First-principles data

[r²SCAN+rVV10] NiMn3S4 [#42]: largest site-resolved magnetic moment = 4.05 Bohr magnetons, saturation magnetic polarisation Js = 0.22 T
[r²SCAN] EuWON2 [#123]: largest site-resolved magnetic moment = 6.58 Bohr magnetons, saturation magnetic polarisation Js = 1.23 T, magnitude of the spin polarisation P at the Fermi energy = 81 %, lowest energy among non-FM spin configurations, referenced to FM = 10 meV per magnetic atom
[r²SCAN+U] Li3Co2Fe2O8 [#12]: largest site-resolved magnetic moment = 4.00 Bohr magnetons, saturation magnetic polarisation Js = 0.77 T
[r²SCAN+U] Rb2NiPdF6 [P4/mmm]: largest site-resolved magnetic moment = 1.73 Bohr magnetons, saturation magnetic polarisation Js = 0.00 T, lowest energy among non-FM spin configurations, referenced to FM = -222 meV per magnetic atom
[r²SCAN+U] orthorhombic Li3Co2SbO6: largest site-resolved magnetic moment = 2.60 Bohr magnetons, saturation magnetic polarisation Js = 0.00 T, lowest energy among non-FM spin configurations, referenced to FM = -29 meV per magnetic atom
[r²SCAN+rVV10] CrClF [#59]: largest site-resolved magnetic moment = 3.01 Bohr magnetons, saturation magnetic polarisation Js = 0.00 T, lowest energy among non-FM spin configurations, referenced to FM = -2 meV per magnetic atom
[r²SCAN+rVV10] CrWO4 [#12]: largest site-resolved magnetic moment = 2.33 Bohr magnetons, saturation magnetic polarisation Js = 0.00 T, lowest energy among non-FM spin configurations, referenced to FM = -39 meV per magnetic atom
[r²SCAN] VFe2Ir3 [#12]: largest site-resolved magnetic moment = 3.14 Bohr magnetons, saturation magnetic polarisation Js = 0.43 T, magnitude of the spin polarisation P at the Fermi energy = 26 %, lowest energy among non-FM spin configurations, referenced to FM = -40 meV per magnetic atom
[r²SCAN] BaMn2Sb2 [#139]: largest site-resolved magnetic moment = 4.15 Bohr magnetons, saturation magnetic polarisation Js = 0.00 T, lowest energy among non-FM spin configurations, referenced to FM = -307 meV per magnetic atom; vs measured: ordered moment 3.83 μB (tetragonal ThCr2Si2-type, single crystal, for Mn, 6 K, single-crystal neutron diffraction)
[r²SCAN] Ba2CrF6 [#127]: largest site-resolved magnetic moment = 2.85 Bohr magnetons, saturation magnetic polarisation Js = 0.00 T, lowest energy among non-FM spin configurations, referenced to FM = -34 meV per magnetic atom
[GGA-PBE] HfTaFe2Sb2 [#122]: largest site-resolved magnetic moment = 0.55 Bohr magnetons, saturation magnetic polarisation Js = 0.10 T, magnitude of the spin polarisation P at the Fermi energy = 84 %, lowest energy among non-FM spin configurations, referenced to FM = 6 meV per magnetic atom
[r²SCAN] Ti6PdSb [#194]: largest site-resolved magnetic moment = 0.91 Bohr magnetons, saturation magnetic polarisation Js = 0.09 T, magnitude of the spin polarisation P at the Fermi energy = 19 %, lowest energy among non-FM spin configurations, referenced to FM = -33.3 meV per magnetic atom
[r²SCAN+U] NaTiVO4 [#4]: largest site-resolved magnetic moment = 1.42 Bohr magnetons, saturation magnetic polarisation Js = 0.00 T, lowest energy among non-FM spin configurations, referenced to FM = -33 meV per magnetic atom
[r²SCAN+U] Sr2NiTaO6 [#87] (remark: the magnetic order is undecided): largest site-resolved magnetic moment = 1.11 Bohr magnetons, saturation magnetic polarisation Js = 0.00 T, magnitude of the spin polarisation P at the Fermi energy = 0.0 %, lowest energy among non-FM spin configurations, referenced to FM = 0.0 meV per magnetic atom
[r²SCAN] AcMnPO [P4/nmm]: largest site-resolved magnetic moment = 3.81 Bohr magnetons, saturation magnetic polarisation Js = 0.00 T, lowest energy among non-FM spin configurations, referenced to FM = -521.8 meV per magnetic atom
[r²SCAN+U] Na4MnOF4 [#156]: largest site-resolved magnetic moment = 3.98 Bohr magnetons, saturation magnetic polarisation Js = 0.00 T
[r²SCAN+U] Mg4Co2GeO8 [#156] (remark: the magnetic order is undecided): largest site-resolved magnetic moment = 2.59 Bohr magnetons, saturation magnetic polarisation Js = 0.00 T, lowest energy among non-FM spin configurations, referenced to FM = -31 meV per magnetic atom
[r²SCAN] GdCo2P2 [#139]: largest site-resolved magnetic moment = 7.01 Bohr magnetons, saturation magnetic polarisation Js = 1.44 T, magnitude of the spin polarisation P at the Fermi energy = 10 %, lowest energy among non-FM spin configurations, referenced to FM = 3 meV per magnetic atom
[r²SCAN+rVV10] LiNi2FeO4 [I4/mmm]: largest site-resolved magnetic moment = 3.84 Bohr magnetons, saturation magnetic polarisation Js = 0.00 T, lowest energy among non-FM spin configurations, referenced to FM = -187 meV per magnetic atom
[r²SCAN+U] K4LiMnFe4O10 [#122]: largest site-resolved magnetic moment = 3.71 Bohr magnetons, saturation magnetic polarisation Js = 0.00 T, lowest energy among non-FM spin configurations, referenced to FM = -229 meV per magnetic atom
[rev-vdW-DF2] CuGeO3 [#9]: largest site-resolved magnetic moment = 0.47 Bohr magnetons, saturation magnetic polarisation Js = 0.00 T, lowest energy among non-FM spin configurations, referenced to FM = -52 meV per magnetic atom
[r²SCAN] Lu2CuRuO6 [#11]: largest site-resolved magnetic moment = 1.07 Bohr magnetons, saturation magnetic polarisation Js = 0.00 T, lowest energy among non-FM spin configurations, referenced to FM = -48 meV per magnetic atom
[r²SCAN] Mn6Ni16As7 [Fm-3m] (remark: the magnetic order is undecided): largest site-resolved magnetic moment = 3.93 Bohr magnetons, saturation magnetic polarisation Js = 0.84 T, magnitude of the spin polarisation P at the Fermi energy = 40 %
[r²SCAN] K2Mn3S4 [#72]: largest site-resolved magnetic moment = 4.24 Bohr magnetons, saturation magnetic polarisation Js = 0.78 T